Simulation summary

crystal & space group & case & theory & remark & V/N [Å³ per atom] & expt. \\
\hline
bcc molybdenum & - & - & SevenNet-l3i5 (machine-learned potential) & - & 15.9 & volume = 15.58 Å³/atom (diffraction) \\
Ni$_2$CuSn & No. 40 & +2.4% isotropic strain within the (001) plane & PBEsol & - & 13.2 & unstrained Ni2CuSn (Fm-3m): volume = 13.05 Å³/atom (diffraction) \\
Ba2ZrPbO6 & P4/mmm & +2.4% biaxial strain in the (001) plane & SevenNet-l3i5 (machine-learned potential) & - & 16.5 & - \\
copper gallium oxide (CuGaO$_2$) & No. 160 & +1.5% [11$\bar{2}$0] uniaxial strain & PBEsol & - & 11.9 & unstrained CuGaO2 (R-3m): volume = 11.32 Å³/atom (diffraction) \\
Zr$_2$Rh & No. 140 & - & PBEsol & - & 19.2 & - \\
MgTi11Si8 & P4/m & +0.8% biaxial strain in the (001) plane & PBE & - & 15.6 & - \\
Fe3Co4PtNi4 & Pmm2 & - & PBEsol & - & 11.1 & - \\
tetragonal tungsten trioxide & No. 129 & - & PET-OMAD-S (machine-learned potential) & - & 13.9 & volume = 13.83 Å³/atom (diffraction) \\
hexagonal copper(II) selenide & - & - & PBE & - & 20.9 & volume = 19.31 Å³/atom (diffraction) \\
hexagonal Ni2AsBr & P-6m2, #187 & under 5 GPa & MACE-MPA-0 (machine-learned potential) & doubtful: it relaxed to a cell whose proportions differ from the given one's by over 8% & 15.9 & - \\
HfSnO4 & Cmmm & - & PBEsol & - & 12.3 & - \\
Ir2Pb2O7 & Fd-3m & -1% biaxial strain in the (111) plane & PET-OMat-S+D3(BJ) (machine-learned potential) & - & 12.4 & - \\